Simulation summary

DFT-r2SCAN gives Ca2Au3Sb (space group Pmm2) (remark: metallic, and in good metals electrons carry most of the heat) a bulk over shear modulus of 2.47, a longitudinal sound speed of 3.20 km/s, a transverse sound speed of 1.64 km/s, a mean sound speed of 1.84 km/s, a Debye temperature of 192 K and a minimum lattice thermal conductivity of 0.44 W/(m K). r2SCAN+U predicts that tetragonal La$_2$CoO$_4$ (space group I4/mmm, no. 139) has a bulk over shear modulus of 2.14, a longitudinal sound speed of 5.99 km/s, a transverse sound speed of 3.22 km/s, a mean sound speed of 3.59 km/s, a Debye temperature of 447 K and a minimum lattice thermal conductivity of 1.2 W/(m K). DFT-r2SCAN gives Y$_2$SnS (space group R$\bar{3}$m, no. 166) (remark: metallic, and in good metals electrons carry most of the heat) a bulk over shear modulus of 2.54, a longitudinal sound speed of 4.36 km/s, a transverse sound speed of 2.21 km/s, a mean sound speed of 2.48 km/s, a Debye temperature of 251 K and a minimum lattice thermal conductivity of 0.56 W/(m K). DFT-r2SCAN gives CoNi2Ga6 (space group P-3m1) (remark: metallic, and in good metals electrons carry most of the heat) a bulk over shear modulus of 2.86, a longitudinal sound speed of 4.91 km/s, a transverse sound speed of 2.40 km/s, a mean sound speed of 2.69 km/s, a Debye temperature of 326 K and a minimum lattice thermal conductivity of 0.90 W/(m K). r2SCAN+rVV10 gives C$_{34}$H$_{30}$N$_2$NiO$_{12}$ (space group P$\bar{1}$, no. 2) a bulk over shear modulus of 2.05, a longitudinal sound speed of 5.03 km/s, a transverse sound speed of 2.73 km/s, a mean sound speed of 3.05 km/s, a Debye temperature of 428 K and a minimum lattice thermal conductivity of 1.3 W/(m K). r2SCAN+rVV10 gives BaAg2InSe4 (space group I-42m) (remark: metallic, and in good metals electrons carry most of the heat) a bulk over shear modulus of 2.57, a longitudinal sound speed of 3.47 km/s, a transverse sound speed of 1.76 km/s, a mean sound speed of 1.97 km/s, a Debye temperature of 196 K and a minimum lattice thermal conductivity of 0.43 W/(m K). r2SCAN+U predicts that BiNiCrO$_5$ (space group P$\bar{1}$, no. 2) has a bulk over shear modulus of 1.80, a longitudinal sound speed of 4.36 km/s, a transverse sound speed of 2.47 km/s, a mean sound speed of 2.74 km/s, a Debye temperature of 347 K and a minimum lattice thermal conductivity of 0.93 W/(m K). r2SCAN+U predicts that UP₂O₇ (space group P1) has a bulk over shear modulus of 2.23, a longitudinal sound speed of 4.09 km/s, a transverse sound speed of 2.16 km/s, a mean sound speed of 2.42 km/s, a Debye temperature of 281 K and a minimum lattice thermal conductivity of 0.72 W/(m K). r2SCAN+rVV10 predicts that C$_4$H$_3$NO$_3$ (space group P2$_1$/c, no. 14) has a bulk over shear modulus of 2.78, a longitudinal sound speed of 4.06 km/s, a transverse sound speed of 2.00 km/s, a mean sound speed of 2.25 km/s, a Debye temperature of 316 K and a minimum lattice thermal conductivity of 1.0 W/(m K). DFT-r2SCAN predicts that TiFeAs (space group P$\bar{6}$2m, no. 189) (remark: metallic, and in good metals electrons carry most of the heat) has a bulk over shear modulus of 1.77, a longitudinal sound speed of 6.16 km/s, a transverse sound speed of 3.50 km/s, a mean sound speed of 3.89 km/s, a Debye temperature of 481 K and a minimum lattice thermal conductivity of 1.3 W/(m K). DFT-r2SCAN gives Mg$_2$ZrAg (space group P4/mmm, no. 123) (remark: metallic, and in good metals electrons carry most of the heat) a bulk over shear modulus of 1.96, a longitudinal sound speed of 4.79 km/s, a transverse sound speed of 2.64 km/s, a mean sound speed of 2.94 km/s, a Debye temperature of 321 K and a minimum lattice thermal conductivity of 0.75 W/(m K). Measurements on MgO (Fm-3m) find a longitudinal speed of sound of 9.32 km/s (293 K) and a Debye temperature of 940 K. Measurements on MgO (periclase, Fm-3m) find a transverse speed of sound of 6.01 km/s (298 K, isotropic average from elastic moduli). DFT-r2SCAN gives h-MgO (space group P63/mmc) a bulk over shear modulus of 2.03, a longitudinal sound speed of 8.66 km/s, a transverse sound speed of 4.73 km/s, a mean sound speed of 5.27 km/s, a Debye temperature of 706 K and a minimum lattice thermal conductivity of 2.0 W/(m K). r2SCAN+U predicts that Y$_2$FeRuO$_7$ (space group Imma, no. 74) has a bulk over shear modulus of 1.96, a longitudinal sound speed of 7.49 km/s, a transverse sound speed of 4.13 km/s, a mean sound speed of 4.60 km/s, a Debye temperature of 601 K and a minimum lattice thermal conductivity of 1.7 W/(m K). r2SCAN+U gives Y$_2$MgCrO$_6$ (space group P$\bar{1}$, no. 2) a bulk over shear modulus of 2.09, a longitudinal sound speed of 7.16 km/s, a transverse sound speed of 3.87 km/s, a mean sound speed of 4.32 km/s, a Debye temperature of 578 K and a minimum lattice thermal conductivity of 1.7 W/(m K). DFT-r2SCAN gives Mg$_8$Ir$_2$Ag (space group C2/m, no. 12) (remark: metallic, and in good metals electrons carry most of the heat) a bulk over shear modulus of 2.38, a longitudinal sound speed of 4.16 km/s, a transverse sound speed of 2.16 km/s, a mean sound speed of 2.42 km/s, a Debye temperature of 273 K and a minimum lattice thermal conductivity of 0.68 W/(m K). DFT-r2SCAN gives Cu8Zn (space group I4/mmm) (remark: metallic, and in good metals electrons carry most of the heat) a bulk over shear modulus of 2.87, a longitudinal sound speed of 5.03 km/s, a transverse sound speed of 2.45 km/s, a mean sound speed of 2.76 km/s, a Debye temperature of 362 K and a minimum lattice thermal conductivity of 1.1 W/(m K). DFT-r2SCAN predicts that Zr$_3$TiAl$_8$ (space group R3m, no. 160) (remark: metallic, and in good metals electrons carry most of the heat) has a bulk over shear modulus of 1.17, a longitudinal sound speed of 7.75 km/s, a transverse sound speed of 4.89 km/s, a mean sound speed of 5.39 km/s, a Debye temperature of 621 K and a minimum lattice thermal conductivity of 1.5 W/(m K). DFT-r2SCAN predicts that Y3Sc4Ir4 (space group Immm) (remark: metallic, and in good metals electrons carry most of the heat) has a bulk over shear modulus of 3.35, a longitudinal sound speed of 4.22 km/s, a transverse sound speed of 1.95 km/s, a mean sound speed of 2.20 km/s, a Debye temperature of 236 K and a minimum lattice thermal conductivity of 0.59 W/(m K). DFT-r2SCAN predicts that Bi$_3$O$_3$S (space group R$\bar{3}$, no. 148) (remark: metallic, and in good metals electrons carry most of the heat) has a bulk over shear modulus of 1.16, a longitudinal sound speed of 2.77 km/s, a transverse sound speed of 1.75 km/s, a mean sound speed of 1.93 km/s, a Debye temperature of 211 K and a minimum lattice thermal conductivity of 0.47 W/(m K). r2SCAN+rVV10 predicts that hexagonal BaBr$_2$ (space group P$\bar{6}$2m, no. 189) has a bulk over shear modulus of 2.30, a longitudinal sound speed of 3.27 km/s, a transverse sound speed of 1.72 km/s, a mean sound speed of 1.92 km/s, a Debye temperature of 178 K and a minimum lattice thermal conductivity of 0.36 W/(m K). r2SCAN+rVV10 gives Ta$_2$PtSe$_2$S$_4$ (space group C2/m, no. 12) (remark: metallic, and in good metals electrons carry most of the heat) a bulk over shear modulus of 1.81, a longitudinal sound speed of 3.23 km/s, a transverse sound speed of 1.82 km/s, a mean sound speed of 2.03 km/s, a Debye temperature of 221 K and a minimum lattice thermal conductivity of 0.51 W/(m K). r2SCAN+rVV10 gives Ba$_2$Y$_2$Bi$_2$S (space group I4/mmm, no. 139) (remark: metallic, and in good metals electrons carry most of the heat) a bulk over shear modulus of 1.97, a longitudinal sound speed of 3.49 km/s, a transverse sound speed of 1.92 km/s, a mean sound speed of 2.14 km/s, a Debye temperature of 196 K and a minimum lattice thermal conductivity of 0.39 W/(m K). DFT-r2SCAN predicts that Y$_2$Ru$_5$SnSi$_2$ (space group P4/mbm, no. 127) (remark: metallic, and in good metals electrons carry most of the heat) has a bulk over shear modulus of 1.94, a longitudinal sound speed of 5.89 km/s, a transverse sound speed of 3.26 km/s, a mean sound speed of 3.63 km/s, a Debye temperature of 426 K and a minimum lattice thermal conductivity of 1.1 W/(m K). DFT-r2SCAN gives RhPtZn$_4$Si$_2$ (space group P$\bar{6}$m2, no. 187) (remark: metallic, and in good metals electrons carry most of the heat) a bulk over shear modulus of 2.50, a longitudinal sound speed of 5.16 km/s, a transverse sound speed of 2.64 km/s, a mean sound speed of 2.95 km/s, a Debye temperature of 359 K and a minimum lattice thermal conductivity of 0.97 W/(m K). DFT-r2SCAN gives YCu$_4$P$_3$ (space group P4/nmm, no. 129) (remark: metallic, and in good metals electrons carry most of the heat) a bulk over shear modulus of 2.59, a longitudinal sound speed of 5.45 km/s, a transverse sound speed of 2.75 km/s, a mean sound speed of 3.09 km/s, a Debye temperature of 376 K and a minimum lattice thermal conductivity of 1.0 W/(m K). As measured, NaOsO3 (Pnma) has a Debye temperature of 462.4 K (powder, calorimetric, relaxation calorimetry). DFT-r2SCAN predicts that NaOsO$_3$ (space group Pnma, no. 62) has a bulk over shear modulus of 1.69, a longitudinal sound speed of 6.11 km/s, a transverse sound speed of 3.51 km/s, a mean sound speed of 3.90 km/s, a Debye temperature of 525 K and a minimum lattice thermal conductivity of 1.5 W/(m K). DFT-r2SCAN gives Ga$_3$Al$_{13}$ (space group Amm2, no. 38) (remark: metallic, and in good metals electrons carry most of the heat) a bulk over shear modulus of 3.09, a longitudinal sound speed of 5.83 km/s, a transverse sound speed of 2.77 km/s, a mean sound speed of 3.12 km/s, a Debye temperature of 368 K and a minimum lattice thermal conductivity of 0.99 W/(m K). DFT-r2SCAN predicts that UO$_2$(SeO$_4$) (space group P2$_1$/c, no. 14) has a bulk over shear modulus of 1.00, a longitudinal sound speed of 2.99 km/s, a transverse sound speed of 1.96 km/s, a mean sound speed of 2.14 km/s, a Debye temperature of 255 K and a minimum lattice thermal conductivity of 0.61 W/(m K). DFT-r2SCAN gives Y4RuCd (space group F-43m) (remark: metallic, and in good metals electrons carry most of the heat) a bulk over shear modulus of 2.36, a longitudinal sound speed of 3.99 km/s, a transverse sound speed of 2.08 km/s, a mean sound speed of 2.33 km/s, a Debye temperature of 233 K and a minimum lattice thermal conductivity of 0.51 W/(m K). DFT-r2SCAN gives ThPtAl (space group P-62m) (remark: metallic, and in good metals electrons carry most of the heat) a bulk over shear modulus of 2.52, a longitudinal sound speed of 4.09 km/s, a transverse sound speed of 2.08 km/s, a mean sound speed of 2.34 km/s, a Debye temperature of 251 K and a minimum lattice thermal conductivity of 0.60 W/(m K). DFT-r2SCAN gives MgIr$_2$Zn$_3$Si$_2$ (space group P3m1, no. 156) (remark: metallic, and in good metals electrons carry most of the heat) a bulk over shear modulus of 2.05, a longitudinal sound speed of 5.24 km/s, a transverse sound speed of 2.85 km/s, a mean sound speed of 3.18 km/s, a Debye temperature of 383 K and a minimum lattice thermal conductivity of 1.0 W/(m K). DFT-r2SCAN gives Y3Cu7Zn2 (space group R-3m) (remark: metallic, and in good metals electrons carry most of the heat) a bulk over shear modulus of 2.49, a longitudinal sound speed of 4.65 km/s, a transverse sound speed of 2.38 km/s, a mean sound speed of 2.66 km/s, a Debye temperature of 315 K and a minimum lattice thermal conductivity of 0.82 W/(m K).